DFT results

Within r2SCAN meta-GGA, Al3Ga2P4As (space group Imm2) (+1.2% biaxial strain parallel to (010)) is found to have a static dielectric constant of 10.6. lanthanum tantalate (space group Cmc21) (+2% strain applied along the [010] axis) was studied in r2SCAN meta-GGA, where its static dielectric constant equals 49.4. Experimentally, unstrained LaTaO4 (monoclinic P21/c) has a static permittivity of 21.2 (ceramic, 300 K, infrared reflectivity fit). Ba2CuO2F (space group R-3m) (+2% biaxial strain in the (0001) plane, other dimensions held) was studied in r2SCAN+D3(BJ)-ATM, where its static dielectric constant equals 13.0. Within r2SCAN meta-GGA, ScAlF6 (scandium aluminum fluoride) (space group Fm-3m) (constrained to the YAlF6 lattice) is found to have a static dielectric constant of 8.0. Within r2SCAN+D3(BJ), AgAlO2 (space group P63/mmc) (+1.5% biaxial strain in the (11-20) plane) is found to have a static dielectric constant of 10.2. Within GGA-PBEsol, Al4ZnAs4S (space group R3m) ((0001) in-plane biaxial strain of +2.4%, no out-of-plane cell relaxation) (remark: doubtful) is found to have a static dielectric constant of 12.1. Within GGA-PBEsol, LiAg3I4 (lithium silver iodide) (space group I-42m) (+1% biaxial strain parallel to (001)) is found to have a static dielectric constant of 6.4. CsGeSe3 (space group P-1) was studied in r2SCAN meta-GGA, where its static dielectric constant equals 9.2. Cu2BaGeS4 (space group P3121) (pressure: 2 GPa) was studied in GGA-PBEsol (remark: doubtful), where its static dielectric constant equals 11.3. SnCaSeO6 (space group P312) was studied in r2SCAN meta-GGA, where its static dielectric constant equals 9.9. Within GGA-PBEsol, Ga2SeTe2 (space group Cm) (remark: doubtful) is found to have a static dielectric constant of 13.6. BeMgGe2As2P2 (space group C2) was studied in r2SCAN meta-GGA, where its static dielectric constant equals 11.9. Within GGA-PBEsol, PbMgLi2Se3S (space group P1) (remark: doubtful) is found to have a static dielectric constant of 10.0. LaCuSnS3 (lanthanum copper tin sulfide) (space group Ama2) was studied in GGA-PBEsol, where its static dielectric constant equals 23.6. Within GGA-PBEsol, Mg6SO3Se2 (space group P1) (+3% biaxial strain parallel to (100)) is found to have a static dielectric constant of 9.4. Within GGA-PBEsol, ZnZrF6 (space group R-3) (+0.8% uniaxial strain along [0001]) is found to have a static dielectric constant of 7.2. Within r2SCAN+D3(BJ)-ATM, Ba2CaZn3O3S3 (space group R3) is found to have a static dielectric constant of 11.4. Ti2HfSiC4 (space group P3m1) (+1.6% biaxial strain parallel to (0001)) was studied in GGA-PBEsol (remark: doubtful), where its static dielectric constant equals 28.1. Ba2OTe (space group P4/nmm) was studied in r2SCAN meta-GGA, where its static dielectric constant equals 15.9. CsLiZnTe2 (space group I-4m2) was studied in GGA-PBEsol, where its static dielectric constant equals 10.9. Al3SbS4Se2 (space group Cm) was studied in GGA-PBEsol, where its static dielectric constant equals 13.5. Within r2SCAN meta-GGA, Y4N2O3 (space group C2/m) is found to have a static dielectric constant of 18.9. Within GGA-PBEsol, IrSbP (space group P21/c) (+1.5% biaxial strain parallel to (001)) (remark: doubtful) is found to have a static dielectric constant of 28.4. Within r2SCAN+D3(BJ), Cd2Sc3InO8 (cadmium scandium indium oxide) (space group R-3m) ((0001) in-plane biaxial strain of -3.6%, no out-of-plane cell relaxation) is found to have a static dielectric constant of 11.7.